DFT results

triclinic MgMo2O7 (P-1, No. 2) was studied in r²SCAN, where its bulk modulus B equals 58 GPa.
rhombohedral TlRuO3 (R-3, No. 148) was studied in r²SCAN, where its bulk modulus B equals 33 GPa.
rhombohedral Cu8In6RhSnO16 (R-3m, No. 166) was studied in r²SCAN, where its bulk modulus B equals 142 GPa.
CaLuAgTe3 (P21/m) was studied in r²SCAN+rVV10, where its bulk modulus B equals 43 GPa.
orthorhombic LiSi2N3 (Cmc2_1, No. 36) was studied in r²SCAN, where its bulk modulus B equals 169 GPa.
Within GGA-PBEsol, tetragonal Sc2ZrFe4Ru2Sb3 (I4/mmm, No. 139) is found to have a bulk modulus B of 187 GPa.
orthorhombic MnCoB (Fmmm, No. 69) was studied in r²SCAN, where its bulk modulus B equals 201 GPa.
L21 ScAu2Al was studied in r²SCAN, where its bulk modulus B equals 129 GPa.
Within r²SCAN+U, monoclinic Co2VO5 (Cc, No. 9) is found to have a bulk modulus B of 164 GPa.
tetragonal Ba3Sc2V2As2O5 (I4/mmm, No. 139) was studied in r²SCAN, where its bulk modulus B equals 89 GPa.
Within r²SCAN, chalcopyrite MgSiN2 (I-42d, No. 122) is found to have a bulk modulus B of 188 GPa. When MgSiN2 (Pna21) is measured, the bulk modulus is 184 GPa (powder).
orthorhombic ZnIrMoS4 (Imm2, No. 44) was studied in r²SCAN, where its bulk modulus B equals 111 GPa.
Ti3CrCo4Si4 (Pm) was studied in r²SCAN, where its bulk modulus B equals 176 GPa.
Within r²SCAN, rhombohedral MgW2N4 (R-3m, No. 166) is found to have a bulk modulus B of 310 GPa.
Within r²SCAN, rhombohedral Tl5Gd3O12 (R-3, No. 148) is found to have a bulk modulus B of 130 GPa.
MnCo2Ga4 (R-3m) was studied in r²SCAN, where its bulk modulus B equals 143 GPa.
Within r²SCAN, trigonal LaCe2YO6 (P3m1, No. 156) is found to have a bulk modulus B of 129 GPa.
Within r²SCAN, Ru2TaIn (Fm-3m) is found to have a bulk modulus B of 242 GPa.
orthorhombic HfAlB4 (Pbam, No. 55) was studied in r²SCAN, where its bulk modulus B equals 219 GPa.
Cr2ReO6 (P42/mnm) was studied in r²SCAN, where its bulk modulus B equals 240 GPa.
Sc3HO2S2 (P3m1) was studied in r²SCAN+rVV10, where its bulk modulus B equals 137 GPa.
Within r²SCAN+rVV10, InGeSb (C2/m) is found to have a bulk modulus B of 37 GPa.
BaMn2Ge4As3 (Amm2) was studied in r²SCAN, where its bulk modulus B equals 52 GPa.
Within r²SCAN+U, orthorhombic V2SiO5 (Fddd, No. 70) is found to have a bulk modulus B of 200 GPa.
AlB2-type VB2 (P6/mmm) was studied in r²SCAN, where its bulk modulus B equals 296 GPa. As measured, it has a bulk modulus of 286 GPa.
Within r²SCAN+rVV10, monoclinic KNaHgGe (P2_1/m, No. 11) is found to have a bulk modulus B of 21 GPa.
monoclinic ZrSiO4 (P2/c, No. 13) was studied in r²SCAN, where its bulk modulus B equals 237 GPa. As measured, ZrSiO4 (zircon, I41/amd) has a bulk modulus of 233.3 GPa (293 K, resonant ultrasound spectroscopy).
Zn2TcO4 (C2221) was studied in r²SCAN, where its bulk modulus B equals 160 GPa.
tetragonal MoN9 (I4/m, No. 87) was studied in r²SCAN, where its bulk modulus B equals 16 GPa.
Within GGA-PBEsol, Nb3V2Te4 (C2/m) is found to have a bulk modulus B of 94 GPa.
monoclinic TeO3 (C2/c, No. 15) was studied in r²SCAN, where its bulk modulus B equals 62 GPa.
orthorhombic BaMgSe2 (Pnma, No. 62) was studied in r²SCAN+rVV10, where its bulk modulus B equals 46 GPa.